Simulation summary

## Tl3K2 [I4/mmm, No. 139]
AM05 results
remark: doubtful
density of states within about 0.2 eV of the Fermi level: 0.312 states/eV per atom

## SnAlNb6 [Pm-3, No. 200]
DFT-r2SCAN results
lattice constant a: 5.241 Å
density: 8.111 g/cm³
mean distance to the nearest neighbour: 2.629 Å

## HfMo2 [Fd-3m]
DFT-r2SCAN results
density of states within about 0.2 eV of the Fermi level: 0.490 states/eV per atom

## CdZnMg2SeTe3 [Pm, No. 6]
MACE-MPA-0 (machine-learned potential) results
lowest optical phonon at the zone centre (negative if imaginary): 33.19 cm⁻¹

## Sn2Zn2Y [P4/nmm, No. 129]
DFT-HSE06 results
theoretical band gap: 0.00 eV

## Na2CuF4 [P21/c], +1.2% biaxial strain in the (010) plane
DFT-PBEsol results
largest spin moment on one atom: 0.703 μB
energy relative to the unstrained cell: 0.651 meV/atom
mean in-plane stress, positive in tension: 0.928 GPa

## MnRb2CsO4 [I-42m, No. 121], P = 1.5 GPa
DFT-HSE06 results
volume: 20.9 Å³/atom

## CuAg9 [C2/m, No. 12]
optPBE-vdW results
density of states within about 0.2 eV of the Fermi level: 0.252 states/eV per atom

## NiMn4Ta5 [P4/mmm, No. 123]
PET-OMat-S (machine-learned potential) results
bulk modulus: 225 GPa

## AuIn3Ag8 [R3m, No. 160]
PET-MAD-S 1.6 (machine-learned potential) results
remark: without LO-TO splitting
top optical phonon: 242 cm-1

## CuPtK5O2 [P4/mmm, No. 123]
MACE-MPA-0 (machine-learned potential) results
energy of formation: -0.66 eV/atom

## SiO2 [Fd-3m]
DFT-PBEsol results
remark: without LO-TO splitting
top optical phonon: 1189 cm-1
experiment: SiO2 (P42/mnm): highest zone-centre phonon = 966.2 cm⁻¹ (Raman)

## AuEu [Cmcm, No. 63]
DFT-PBEsol results
energy of formation: -0.81 eV/atom

## MoVCrN3 [P3m1, No. 156]
SevenNet-0 (machine-learned potential) results
energy of formation: -0.64 eV/atom

## Ti4Mn2Rh4Au2Al3Ga [Fmm2], +1.5% uniaxial strain along [010]
PET-OMAD-S (machine-learned potential) results
volume: 14.0 Å³/atom

## Fe3Cr [P-6m2, No. 187]
DFT-PBEsol results
remark: without LO-TO splitting
top optical phonon: 297 cm-1

## TiZrMg2O6 [R3, No. 146], +3% equibiaxial strain in (11-20), other strain components zero
SevenNet-0 (machine-learned potential) results
energy relative to the unstrained cell: 20.74 meV/atom
mean in-plane stress, positive in tension: 9.154 GPa

## ZnSr2N2O8 [C2/m, No. 12]
DFT-PBEsol results
energy of formation: -1.34 eV/atom

## Rh4CuAl3 [R-3m]
BLYP results
density of states within about 0.2 eV of the Fermi level: 0.356 states/eV per atom

## BiBaK [F-43m, No. 216]
DFT (LDA) results
remark: doubtful
hole mass (harmonic mean over directions): 0.914 m_e

## Cr2Ti3C2N3 [I4mm, No. 107]
DFT-PBEsol results
volume: 9.1 Å³/atom

## Al5NiWTi [P2, No. 3], uniaxially strained by -1.5% along [010]
PET-OMat-S (machine-learned potential) results
volume: 14.6 Å³/atom

## Ti4Ru3 [R-3]
DFT-PBEsol results
theoretical band gap: 0.00 eV

## NaVBr6 [F-43m]
GW (G0W0 from r²SCAN) results
onset of strong absorption (10 per μm): 2.058 eV
reflectance at 589 nm: 37.80 %
refractive index at 589 nm: 4.079
extinction coefficient at 589 nm: 0.659
refractive index at 193 nm: 1.578
extinction coefficient at 193 nm: 1.180